podlesnoite (BaCa<sub>2</sub>(CO<sub>3</sub>)<sub>2</sub>F<sub>2</sub>)
functional: derived from HSE06, and from the study of self-trapping (r²SCAN+rVV10, with the carrier's self-interaction removed), with any spin-orbit correction
theoretical band gap (including any spin-orbit correction) minus the self-trapped hole level depth: 4.56 eV

Cs<sub>2</sub>CaF<sub>4</sub> (space group I4/mmm)
functional: r²SCAN+rVV10
total magnetic moment per atom: 0.0 μB/atom

barium pyrovanadate (space group P-1), substitutional Sn on the vanadium site (Sn<sub>V</sub>)
functional: r²SCAN, against HSE06's band edges
depth of the donor charge transition level from the CBM: 3.65 eV
acceptor charge transition level referenced to the VBM: 1.50 eV
deepest defect level measured from the nearest band edge: 1.50 eV
peak emission energy E<sub>em</sub> of the defect: 2.90 eV
classical energy barrier to non-radiative capture at the defect: 2.54 eV

Tm<sub>6</sub>NiTe<sub>2</sub> (space group P-62m)
functional: r²SCAN
remark: 4f levels left out
theoretical band gap: 0.0 eV

YGa (space group Cmcm)
functional: r²SCAN
D<sub>calc</sub>: 5.51 g cm⁻³
energy above the convex hull of competing phases: -34 meV atom⁻¹
E<sub>coh</sub> per atom: 4.24 eV/atom
electronic DOS g(E<sub>F</sub>): 0.53 per eV per atom

CsBrO4 (space group I41/amd)
functional: r²SCAN+rVV10
total magnetic moment per atom: 0.0 μB/atom

Ga<sub>2</sub>SiTe (space group I-42d)
functional: HSE06+D3
theoretical band gap: 1.4 eV

ordered Al<sub>2</sub>CSe<sub>0.5</sub>S<sub>0.5</sub> (space group P2<sub>1</sub>)
functional: r²SCAN
D<sub>calc</sub>: 3.19 g cm⁻³
energy above the convex hull of competing phases: -9 meV atom⁻¹
E<sub>coh</sub> per atom: 5.04 eV/atom

Ca<sub>35</sub>NbN<sub>12</sub>Te<sub>18</sub> (space group P1)
functional: r²SCAN+rVV10
remark: the magnetic order is undecided
maximum local magnetic moment: 1.24 μ_B
saturation magnetization: 0.02 T
energy of the lowest non-ferromagnetic order relative to the ferromagnetic state: -1 meV per magnetic atom

Y24Al7TcO48 (space group P1)
functional: HSE06
theoretical band gap: 2.2 eV

aluminum diboride (space group P6/mmm)
functional: r²SCAN+rVV10
average surface energy γ<sub>avg</sub> of the Wulff particle: 1.71 J/m^2
area fraction of the dominant facet family in the Wulff shape: 45 %
particle flatness (Wulff model): 1.46
elongation of the Wulff shape: 1
equilibrium morphology sphericity: 0.93
nanoparticle formation energy (size 5 nm): 0.063 eV/atom

ZrTi2Te (space group I-4)
functional: r²SCAN
remark: the magnetic order is undecided
maximum local magnetic moment: 0.05 μ_B
saturation magnetization: 0.02 T
abs((N_↑ − N_↓)/(N_↑ + N_↓)) at E<sub>F</sub>: 3 %
energy of the lowest non-ferromagnetic order relative to the ferromagnetic state: 0.0 meV per magnetic atom

DyAg7Al5 (space group Imm2)
functional: r²SCAN
bulk modulus B: 101 GPa

Zr<sub>2</sub>BN (space group Cmcm), (0 1 0) slab
functional: r²SCAN
E<sub>ads</sub>(H) from r2SCAN: -0.747 eV

ThCr<sub>2</sub>Ge<sub>2</sub>C (space group P4/mmm)
functional: r²SCAN+rVV10
maximum local magnetic moment: 1.72 μ_B
saturation magnetization: 0.00 T
abs((N_↑ − N_↓)/(N_↑ + N_↓)) at E<sub>F</sub>: 0.00 %
energy of the lowest non-ferromagnetic order relative to the ferromagnetic state: -8 meV per magnetic atom

kesterite CZTSe
functional: r²SCAN+rVV10
D<sub>calc</sub>: 5.72 g cm⁻³
energy above the convex hull of competing phases: 8 meV atom⁻¹
E<sub>coh</sub> per atom: 3.49 eV/atom
measured: density 5.671 g/cm³ (tetragonal, single crystal, grown by Bridgman method, X-ray density)

UNi<sub>2</sub>Si<sub>2</sub> (space group I4/mmm)
functional: r²SCAN
shear modulus μ: 76 GPa
Young's modulus: 195 GPa

GdNi4B (space group P6/mmm), (11-22) surface
functional: r²SCAN
E<sub>surf</sub>: 2.0 J/m^2

YTaC<sub>2</sub> (space group Pnma)
functional: r²SCAN
bulk modulus B: 187 GPa

CdPbSbAs (space group Cc)
functional: r²SCAN+rVV10
D<sub>calc</sub>: 6.57 g cm⁻³
energy above the convex hull of competing phases: 129 meV atom⁻¹
E<sub>coh</sub> per atom: 2.56 eV/atom
electronic DOS g(E<sub>F</sub>): 0.03 per eV per atom

BaErAgS3 (space group C2/m)
functional: DD-RSH-CAM
remark: 4f levels left out
offset of the lowest direct gap above the band gap calculated with DD-RSH-CAM: 0.06 eV

CaCu<sub>9</sub>Si<sub>2</sub> (space group I4<sub>1</sub>/amd), (2 1 0) slab
functional: RPBE
RPBE ΔE<sub>ads</sub>(*H): -0.44 eV

B33 ZrPd, (1 1 1) slab
functional: r²SCAN
E<sub>surf</sub>: 1.6 J/m^2

KGaSb<sub>4</sub> (space group Pnma)
functional: the study of doping limits (r²SCAN+rVV10, against HSE06's band edges)
n-type Fermi-level limit below E<sub>C</sub>: -0.50 eV
p-type pinning energy relative to the VBM: -0.32 eV
doping limit (lesser of n-type and p-type): -0.50 eV

CeNi<sub>4</sub>Zn (space group P-6m2)
functional: r²SCAN
bulk modulus B: 143 GPa

Zr<sub>2</sub>Ga<sub>3</sub> (space group Fdd2)
functional: r²SCAN
average volume per atom: 18 Å^3/atom
measured: volume 17.85 Å³/atom (diffraction)

SrPd<sub>5</sub> (space group P6/mmm), (30-31) slab
functional: r²SCAN
work function φ: 4.0 eV

ordered Sb<sub>2</sub>Se<sub>0.75</sub>S<sub>2.25</sub> (space group P-1), interstitial H (H<sub>i</sub>)
functional: the study of a defect (r²SCAN+rVV10, against HSE06's band edges)
defect formation energy (DFE) with E<sub>F</sub> at the center of the band gap, under defect-favoring growth conditions: 0.81 eV

ordered CdSn<sub>0.5</sub>Si<sub>0.5</sub>As<sub>2</sub> (space group I-4), start: r²SCAN
functional: GW (G0W0 from r²SCAN)
theoretical band gap: 0.9 eV

BaRh<sub>5</sub>Sb<sub>3</sub> (space group Cmcm)
functional: r²SCAN
ΔE<sub>f</sub>: -0.6 eV/atom

Hf<sub>3</sub>ZnN (space group Cmcm), neutral N vacancy (V<sub>N</sub>)
functional: r²SCAN
total magnetic moment difference (cell with one vacancy minus perfect cell): 0.00 μ_B

NbBS (space group R-3m)
functional: r²SCAN+rVV10
shear modulus μ: 53 GPa
Young's modulus: 130 GPa